Computed values

formula & symmetry & system & theory & remark & result & measured \\
\hline
Fe$_2$Pt$_2$Ni & I4mm & - & PET-OMat-S (machine-learned potential) & - & modulus of rigidity (Hill average) 44.99 GPa; polycrystalline Young's modulus (Hill) 125.2 GPa; second-order elastic constant C$_{11}$ 235.6 GPa; second-order elastic constant C$_{12}$ 155.2 GPa; second-order elastic constant C$_{13}$ 187.2 GPa; second-order elastic constant C$_{33}$ 200.3 GPa & - \\
GaAl2P3 & C222 & -2% biaxial strain in the (010) plane & PBE0@PBE & - & computed E$_{gap}$ 2.73 eV & - \\
ordered Sn$_{0.125}$Si$_{0.375}$Ge$_{0.5}$ & P-4m2 & -1.6% uniaxial strain along [001] & DFT (PBE) & - & cell parameter a 4.079 Å; lattice constant c 11.33 Å; density ρ 4.348 g/cm3; average nearest-neighbor distance ⟨d$_{NN}$⟩ 2.462 Å; min. Ge–1NN distance 2.436 Å; largest Ge–ligand distance in the first coordination shell 2.611 Å & - \\
Cu6SnPb & Pmm2 & - & r2SCAN meta-GGA & - & N(E) within ~0.2 eV of E$_F$ 0.259 states/eV per atom & - \\
MgCd2MnS4 & Pm & +1.8% shear strain between [100] and [001] & DFT (PBEsol) & - & average nearest-neighbor distance ⟨d$_{NN}$⟩ 2.433 Å; min. Cd–1NN distance 2.506 Å; largest Cd–ligand distance in the first coordination shell 2.525 Å & - \\
Ag$_3$NiB$_3$O$_7$ & P-1 & - & PBE+U & - & magnetic moment per atom 0.14 μB/atom & - \\
Bi2Te2S & R-3m & +2.4% biaxial strain in the (0001) plane & PBEsol+D3(BJ) & - & atomic volume 30.0 Å³/atom & unstrained Bi2Te2S (R-3m): volume = 32.48 Å³/atom (diffraction) \\
PbGe$_2$WO$_8$ & Cmm2 & - & MACE-MPA-0 (machine-learned potential) & without LO-TO splitting & highest optical phonon frequency at Γ 634 cm^-1 & - \\
Cu2GaAlO4 & P-3m1 & - & DFT (PBEsol) & - & cell parameter a 2.912 Å; lattice constant c 11.37 Å; density ρ 5.726 g/cm3; average nearest-neighbor distance ⟨d$_{NN}$⟩ 1.875 Å; min. Cu–1NN distance 1.848 Å; largest Cu–ligand distance in the first coordination shell 1.853 Å & - \\
LiLaV$_2$O$_7$ & I-4m2 & +2% uniaxial strain along [110] & PBEsol+U & - & directionally averaged hole effective mass (harmonic mean) 1.395 m0; strain energy per atom 2.891 meV/atom; uniaxial stress (tension positive) 4.025 GPa & - \\
ordered GaP$_{0.6}$As$_{0.4}$ & R3m & - & DFT (PBE) & - & transverse elastic wave velocity in the polycrystal 3.227 km/s; θ$_D$ from the mean sound velocity 380.0 K & - \\
Sn$_2$AlTaO$_6$ & P4/mmm & - & SevenNet-l3i5 (machine-learned potential) & - & atomic volume 12.4 Å³/atom & - \\
BiSbSeTe$_2$ & R3m & - & HSE06 hybrid DFT & - & computed minimum direct band gap 0.246 eV & - \\
K$_4$Ag$_2$AsBi & Amm2 & - & DFT (PBEsol) & - & average electron effective mass 0.23 m0 & - \\
MnFeIn$_4$O$_8$ & F-43m & - & DFT (PBEsol) & not the ground state & magnetic moment per atom 0.65 μB/atom & - \\
HfWTi$_2$O$_8$ & Cmm2 & - & HSE06 hybrid DFT & - & maximum site-projected spin moment 0.487 μ_B & - \\